- AlScSi2 [No. 164], at the lattice parameters of YAlSi2: HSE06 hybrid DFT (remark: doubtful: the k-mesh, or the interpolation on it, may be too coarse) density of states within about 0.2 eV of the Fermi level 0.202 states/eV per atom
- blue gold (In2Au), biaxially strained by -1.5% in the (110) plane: TM density of states within about 0.2 eV of the Fermi level 0.327 states/eV per atom, mean Fermi velocity 11.78 10⁵ m/s, mean in-plane stress, positive in tension -1.577 GPa
- Zr2Cu [I4/mmm]: r2SCAN meta-GGA density of states within about 0.2 eV of the Fermi level 0.563 states/eV per atom, mean Fermi velocity 4.064 10⁵ m/s
- Al2HfC2 [No. 156]: r2SCAN meta-GGA density of states within about 0.2 eV of the Fermi level 0.350 states/eV per atom
- Y2Ru3Cu [R-3m]: WC density of states within about 0.2 eV of the Fermi level 1.071 states/eV per atom
- NiRuMoW [No. 25], -0.8% [010] uniaxial strain: r2SCAN meta-GGA density of states within about 0.2 eV of the Fermi level 0.919 states/eV per atom, mean Fermi velocity 3.497 10⁵ m/s, energy relative to the unstrained cell 1.014 meV/atom, uniaxial stress, positive in tension -2.864 GPa
- B2 AuTi [No. 221]: MS0 density of states within about 0.2 eV of the Fermi level 0.682 states/eV per atom, mean Fermi velocity 4.059 10⁵ m/s, spin polarisation near the Fermi level 12.87 %, largest spin moment on one atom 0.820 μB [measured: AuTi (orthorhombic Pmma): ordered moment 0.15 μB (for Ti, neutron diffraction)]
- tantalum disilicide (TaSi2) [No. 12], -3% uniaxial deformation along [001], cell otherwise fixed: DFT-LDA density of states within about 0.2 eV of the Fermi level 0.570 states/eV per atom
- RuPtCu2Al2 [Fmm2]: r2SCAN meta-GGA density of states within about 0.2 eV of the Fermi level 0.484 states/eV per atom
- D019 GaFe3, 120° magnetically ordered state: DFT-LDA density of states within about 0.2 eV of the Fermi level 1.914 states/eV per atom, largest spin moment on one atom 1.247 μB, energy relative to the parallel start 143.4 meV per Fe atom [measured: GaFe3 (Fm-3m): ordered moment 1.7 μB (for Fe)]
- Sc2Ti2BiSb [I4mm]: HSE06 hybrid DFT density of states within about 0.2 eV of the Fermi level 0.850 states/eV per atom, shear modulus (Hill average) 48.30 GPa, Young's modulus (Hill average) 123.5 GPa, elastic constant C11 128.6 GPa, elastic constant C12 75.21 GPa, elastic constant C13 63.99 GPa
- Zn2Mg [No. 15]: r2SCAN meta-GGA density of states within about 0.2 eV of the Fermi level 0.245 states/eV per atom
- SnZr2 [No. 140]: DFT-LDA density of states within about 0.2 eV of the Fermi level 0.532 states/eV per atom
- FePd2Ni [No. 123]: DFT-LDA density of states within about 0.2 eV of the Fermi level 0.885 states/eV per atom, spin polarisation near the Fermi level -64.65 %, largest spin moment on one atom 3.009 μB, magnetocrystalline anisotropy (positive for an easy axis) -0.052 meV/atom, magnetocrystalline anisotropy per volume (positive for an easy axis) -0.646 MJ/m³, orbital moment of the most magnetic element 0.097 μB
- FeSc2BaO6 [No. 148]: MVS density of states within about 0.2 eV of the Fermi level 0.440 states/eV per atom, spin polarisation near the Fermi level 100 %, largest spin moment on one atom 3.496 μB
- Al4In2YGd [No. 123]: LDA+U density of states within about 0.2 eV of the Fermi level 0.413 states/eV per atom, spin polarisation near the Fermi level -4.73 %, largest spin moment on one atom 6.939 μB